Compound, Space group, System, Method, Remark, Maximum zone-center phonon frequency (no LO-TO splitting) [1/cm], expt.
SiC, P3m1, "biaxially strained by +3% in the (11-20) plane, cell otherwise fixed", GFN1-xTB (tight binding), without LO-TO splitting, 695, "unstrained SiC (3-layer polytype, F-43m): highest zone-centre phonon 795 cm⁻¹ (Raman)"
ordered Hf0.75Ti0.25P, P3m1, under 2.5 GPa pressure, DFT-PBEsol, without LO-TO splitting, 414, -
InGa6P7, I-4m2, -, GFN1-xTB (tight binding), without LO-TO splitting, 368, -
ordered AlP0.5As0.5, P3m1, -, DFT-PBEsol, without LO-TO splitting, 414, -
Sr2CuAuO4, P4/mmm, -, DFT-r2SCAN, without LO-TO splitting, 686, -
Ge3S5Se, Cm, -, r²SCAN+D3(BJ), without LO-TO splitting, 389, -
LuCo2Ge2, I4/mmm, uniaxially strained by -3% along [001], DFT-r2SCAN, without LO-TO splitting, 317, -
ZrVI6, P-31m, -, rVV10, not the ground state; without LO-TO splitting, 203, -